{"formula": "tetragonal Ba4C2CuLiO10", "sg": "#121", "case": "uniaxial ε_[100] = +1.5%, ε_⊥ = 0", "xc": "optPBE-vdW", "calculated minimum direct band gap [eV]": 1.617}
{"formula": "monoclinic AgBa2Cd2CuS5", "sg": "#8", "xc": "WC", "calculated minimum direct band gap [eV]": 1.032}
{"formula": "rhombohedral ordered In0.75Ga0.25Se", "sg": "#160", "xc": "RS-DDH", "calculated minimum direct band gap [eV]": 1.156}
{"formula": "orthorhombic ordered Mg0.5Zn0.5S0.75Te0.25", "sg": "#38", "case": "pressurized to 1 GPa", "xc": "r²SCAN", "calculated minimum direct band gap [eV]": 1.596}
{"formula": "tetragonal O4PbZr", "sg": "#109", "xc": "evGW0@r²SCAN", "calculated minimum direct band gap [eV]": 1.865}
{"formula": "monoclinic AlVO4 (aluminum orthovanadate)", "sg": "#13", "xc": "r²SCAN+rVV10", "calculated minimum direct band gap [eV]": 1.917}
{"formula": "rhombohedral Al2O3 (aluminium oxide)", "sg": "#160", "xc": "M06-SX", "calculated minimum direct band gap [eV]": 6.632, "experimental value": "Al2O3 (α (sapphire), R-3c): band gap 8.8 eV"}
{"formula": "Y2Se3", "sg": "P21/m", "xc": "HISS", "calculated minimum direct band gap [eV]": 2.368}
{"formula": "6H-carborundum", "case": "ε_biax = +1.6% in the (0001) plane", "xc": "GW (G0W0 from HSE06)", "calculated minimum direct band gap [eV]": 4.410, "experimental value": "unstrained SiC (3C, F-43m): smallest direct gap 6.0 eV (298 K)"}
{"formula": "tetragonal AgAsCaS4", "sg": "#82", "xc": "r²SCAN", "calculated minimum direct band gap [eV]": 2.177}
{"formula": "rhombohedral AuHK2", "sg": "#166", "xc": "DD-PBE0", "calculated minimum direct band gap [eV]": 3.591}
{"formula": "rhombohedral Ba2FN", "sg": "#166", "case": "ε_biax = +1.6% in the (0001) plane", "xc": "GGA-PBEsol", "calculated minimum direct band gap [eV]": 0.868}
{"formula": "wurtzite cadmium(II) selenide", "case": "pressurized to 6 GPa", "xc": "PBEsol+D3", "calculated minimum direct band gap [eV]": 1.032, "experimental value": "CdSe (hexagonal, P63mc) at ambient pressure: band gap 1.74 eV"}
{"formula": "Cu2InScO4", "sg": "C2/m", "xc": "HSE", "calculated minimum direct band gap [eV]": 2.715}
{"formula": "triclinic AuLa3S6", "sg": "#2", "case": "ε_biax = -2.4% in the (001) plane", "xc": "r²SCAN+SOC", "calculated minimum direct band gap [eV]": 1.263}
{"formula": "double perovskite AgCs2F6In", "sg": "#225", "xc": "r²SCAN", "calculated minimum direct band gap [eV]": 2.630}
{"formula": "orthorhombic Mg4PbSe5", "sg": "#44", "case": "in the unit cell of PbCd4Se5", "xc": "GGA-PBEsol", "calculated minimum direct band gap [eV]": 1.881}
{"formula": "AlB2N2P", "sg": "I-4m2", "case": "at 5 GPa", "xc": "r²SCAN", "calculated minimum direct band gap [eV]": 1.590}
{"formula": "tetragonal Sr2PbO4 (strontium orthoplumbate)", "sg": "#139", "case": "in the unit cell of Sr2GeO4", "xc": "mBJ", "calculated minimum direct band gap [eV]": 4.386, "experimental value": "Sr2PbO4 (Pbam): optical gap 1.75 eV (roughly, at room temperature, by diffuse reflectance, on a powder)"}
{"formula": "trigonal Al2NP", "sg": "#156", "xc": "HSE", "calculated minimum direct band gap [eV]": 0.612}
{"formula": "hexagonal BaAl2O4 (barium aluminum oxide)", "sg": "#182", "case": "uniaxially strained by +1.5% along [1-100]", "xc": "HSE", "calculated minimum direct band gap [eV]": 5.715, "strain energy [meV/atom]": 1.180, "stress along the uniaxial loading direction (positive for tension) [GPa]": 1.684, "experimental value": "BaAl2O4 (P63): optical gap 6.5 eV (roughly, at 10 K, by ultraviolet excitation spectroscopy, on a powder)"}
{"formula": "monoclinic CdMg4Se6Zn", "sg": "#10", "xc": "mTASK", "calculated minimum direct band gap [eV]": 2.587}
{"formula": "chalcopyrite copper aluminium ditelluride", "case": "ε_biax = +3% in the (100) plane", "xc": "HSE", "calculated minimum direct band gap [eV]": 1.992, "strain energy [meV/atom]": 10.56, "mean in-plane stress σ_∥ (positive = tensile) [GPa]": 1.978, "experimental value": "unstrained CuAlTe2 (chalcopyrite, I-42d): band gap 2.06 eV (300 K)"}
{"formula": "SnClBr3", "sg": "Cc", "case": "on the lattice of PtClBr3", "xc": "HSE06+D3(BJ)", "calculated minimum direct band gap [eV]": 2.556}